According to DFT-PBEsol, a (101)-oriented surface of Co8Sn (I4/mmm, #139) (9.7 Å thin film) has a calculated band gap of 0.00 eV.

According to DFT-PBEsol, a slab model of the (001) surface of BiAlO3 (thickness: approx. 10 Å, indexing: ordered cell, substitution: Y for outermost Bi) has a mean distance to the nearest neighbour of 1.847 Å, a height between the outermost atoms of 7.708 Å and a distance from a replaced site to the nearest atom of the rest of the film of 2.105 Å.

According to r2SCAN+rVV10, BaNi3Zn2 (P6/mmm, #191) has a formation energy of -0.10 eV per atom.

At the DFT (LDA) level, Ca2NbN3 (C2/c, #15) shows a formation energy of -1.76 eV per atom.

According to DFT-r2SCAN, Sn substituting for Ga (14-fold site) in CrCo4Ga3 (P4/mmm) (16.7% Sn) (remark: doubtful: the cells may be in different spin or electronic states, so their differences needn't come from the stated change) has a density of states within about 0.4 eV of the Fermi level of 0.525 states/eV per atom, a spin polarisation near the Fermi level of 35.83 %, a net spin moment of the cell of 9.526 μB and a largest spin moment on one atom of 1.873 μB.

According to r2SCAN+SOC, a (001)-oriented surface of YRu4Sn6 (I-42m, #121) (4.9 Å thin film) (remark: doubtful: it includes the strain energy of another functional's geometry) has a surface energy of 1.48 J/m².

According to DFT-r2SCAN, the point defect Ag(Lu) in scheelite-type lutetium orthovanadate (I41/a, #88) (1 of 8 replaced) has a calculated widest gap near the Fermi level of 2.233 eV and a calculated gap between filled and empty levels of 0.476 eV. Experimentally, undoped LuVO4 (I41/amd) has a band gap of 3.87 eV (luminescence excitation spectra).

According to DFT-HSE06, Si substituting for P in InAl4PAs4 (Cm) (1 in 5) has a calculated widest gap near the Fermi level of 1.873 eV and a calculated gap between filled and empty levels of 0.000 eV.

According to DFT-r2SCAN, the point defect S(O) (site 2 of 2) in tricalcium tungstate (R-3, #148) (1 of 24 replaced) has a substitution energy of 2.97 eV.

At the vdW-DF2 level, a (010)-oriented surface of TiMo3 (P21/m, #11) (8.8 Å thin film) shows a calculated band gap of 0.00 eV.

According to DFT-PBEsol, a (11-20)-oriented surface of IrRhCoNi (R3m, #160) (3.9 Å thin film) has a work function of 4.69 eV.

According to DFT-PBEsol, WRu2Zn (Fm-3m, #225) has a formation energy of -0.11 eV per atom.

At the DFT-r2SCAN level, the (11-20) surface of CaRu2O6 (P-31m) (5.2 Å film) shows an ionization energy of 4.78 eV.

According to HISS, the point defect V(Y)[0] in Y3PdAuAgIn3 (P3, #143) (27-atom simulation cell) (remark: doubtful) has a density of states within about 0.4 eV of the Fermi level of 0.400 states/eV per atom.

At the DFT-r2SCAN level, a slab model of the (110) surface of ZrAuZn2 (ca. 9 Å thick, outermost zinc exchanged for silver) shows a density of states within about 0.2 eV of the Fermi level of 0.579 states/eV per atom.

According to TASK, the (11-20) surface of KRhF6 (R-3m) (11.3 Å film) has a magnetic moment of 0.25 μB per atom.